HfSnO<sub>4</sub> [Cmmm], -1% uniaxial strain parallel to [010] / PBE0@PBE / calculated E<sub>g</sub> (direct) 4.946 eV
rhombohedral potassium niobium oxide / DFT (LDA) / calculated E<sub>g</sub> (direct) 2.515 eV
Mo2SeTe3 [P3m1], at 1 GPa / PBE0@PBE / calculated E<sub>g</sub> (direct) 2.067 eV
phenacite-type germanium(IV) nitride, biaxial ε<sub>∥</sub> = +2.4%, (0001) plane / MS2 / calculated E<sub>g</sub> (direct) 1.530 eV
GaScBN<sub>3</sub> [P3m1] / PBE0 / calculated E<sub>g</sub> (direct) 4.207 eV
B20 ruthenium monosilicide / DFT-PBE / calculated E<sub>g</sub> (direct) 0.322 eV [expt.: band gap = 0.26 eV (electrical transport)]
Sr<sub>2</sub>TiN<sub>2</sub>Br<sub>2</sub> [I4/mmm], pressurized to 20 GPa / DFT-PBE / calculated E<sub>g</sub> (direct) 0.377 eV
AgO<sub>4</sub>I [I-42m], +2.4% equibiaxial strain in (001), other strain components zero / PBE+D3(BJ) / calculated E<sub>g</sub> (direct) 0.841 eV
Ba<sub>3</sub>MgNb<sub>2</sub>O<sub>9</sub> (barium magnesium niobate) [P-3m1], pressurized to 2.5 GPa / HSE06@PBE / calculated E<sub>g</sub> (direct) 4.936 eV
InAlZnO<sub>4</sub> [R3m], biaxial ε<sub>∥</sub> = +2%, (0001) plane / DFT-PBE / calculated E<sub>g</sub> (direct) 1.717 eV
Li<sub>2</sub>NbAsO<sub>6</sub> [R3], -1.5% uniaxial strain parallel to [0001] / HSE06@PBE / calculated E<sub>g</sub> (direct) 4.895 eV
Cu3VSeS3 [R3m], +1.5% biaxial strain in the (0001) plane / DFT-PBEsol / calculated E<sub>g</sub> (direct) 1.332 eV